1. NiAs-type aluminum monophosphide, niobium-on-aluminum substitution (Nb$_\text{Al}$), 1/24 substitution: SOGGA density of states within about 0.4 eV of the Fermi level 0.235 states/eV per atom
2. Ga$_5$AlN$_2$P$_4$ (Cm), neutral nitrogen-site vacancy (V$_\text{N}$) (site 1 of 2), 36-site supercell, all Δμ = 0 relative to the elemental phases: HSE06 (remark: doubtful: it includes the strain energy of another functional's geometry) formation energy 2.22 eV
3. CoPt$_2$Ni$_2$Si$_4$ (P3m1), (11$\bar{2}$0) facet, t$_{film}$ = 3.9 Å: BEEF-vdW (remark: doubtful: it includes the strain energy of another functional's geometry) surface energy 1.34 J/m2
4. BaRh$_2$Zn (R$\bar{3}$m), (11$\bar{2}$0) facet, t$_{film}$ = 11.1 Å: HISS+SOC calculated band gap 0.00 eV
5. ordered NbAs$_{0.5}$P$_{0.5}$ (Imm2), (010) facet, t$_{film}$ = 5.1 Å: PBEsol surface energy 2.66 J/m2
6. rutile titanium(IV) oxide, nickel-on-titanium substitution (Ni$_\text{Ti}$), 1/16 substitution: r2SCAN lattice constant a 4.578 Å, lattice constant c 2.947 Å, mean distance from the doped site to its 6 nearest neighbours 1.890 Å, change in volume per atom -1.032 %
7. MgZn2O3 (Pmn21), (010) surface, 9.6 Å film: HSE06 calculated smallest direct gap 3.044 eV; vs experiment: MgZn2O3 (alloy, P63mc): band gap = 3.99 eV (film, optical transmission)
8. Ba$_2$ZnAl$_7$ (P$\bar{4}$m2), neutral aluminum-site vacancy (V$_\text{Al}$) (site 1 of 5), 40-atom simulation cell: r2SCAN mean outward shift of the defect site's first shell of neighbours -0.091 Å, largest shift of a host atom 0.126 Å
9. Cd8SSe3Te4 (P3m1), P substituting for Se (site 2 of 3), 1 in 9: PBEsol substitution energy 1.76 eV
10. CaCu$_{11}$Si (P$\bar{1}$), neutral copper-site vacancy (V$_\text{Cu}$) (next to 8 Cu and 2 Si), 26-atom simulation cell: HSE06 density of states within about 0.4 eV of the Fermi level 0.247 states/eV per atom
11. InGa$_5$AlAs$_7$ (R3m), neutral gallium-site vacancy (V$_\text{Ga}$) (site 1 of 5), 42-atom simulation cell: r2SCAN (remark: doubtful: the moment doesn't fit the electron count, so bands are partly filled on this k-mesh) net spin moment of the cell 1.632 μB, largest spin moment on one atom 0.225 μB
12. Sr5Sn2, (001) film, about 8 Å thick, with Al for the outermost Sn: PBEsol mean distance to the nearest neighbour 3.261 Å, height between the outermost atoms 6.939 Å, distance from a replaced site to the nearest atom of the rest of the film 3.129 Å
13. Ir$_3$Co$_4$Pt (P4mm), (110) facet, t$_{film}$ = 5.6 Å: HSE06 work function 4.94 eV
14. Sc3Zr5N8 (R-3m), O substituting for N (next to 3 Sc and 3 Zr), 1 in 16: r2SCAN density of states within about 0.4 eV of the Fermi level 0.278 states/eV per atom
15. C40 chromium disilicide, (0001) facet, t$_{film}$ = 6.3 Å: rSCAN calculated band gap 0.00 eV; vs experiment: bulk CrSi2 (P6222): band gap = 0.3 eV (approximate value)
16. diarsenic triselenide (P$\bar{3}$m1): r2SCAN+D3(BJ) mean electron effective mass 0.14 m_e; vs experiment: As2Se3 (phase not stated): electron mass = 0.36 m_e